{"compound": "Sr2GeO4", "space_group": "Ama2", "method": "DFT-HSE06", "mean atomic volume [Å3/atom]": 15.6}
{"compound": "CaAg₂", "space_group": "Imma, no. 74", "system": "(010)-plane biaxial strain: +3%", "method": "DFT-HSE06", "mean atomic volume [Å3/atom]": 24.8, "experiment": "unstrained CaAg2 (Imma): volume 23.05 Å³/atom (diffraction)"}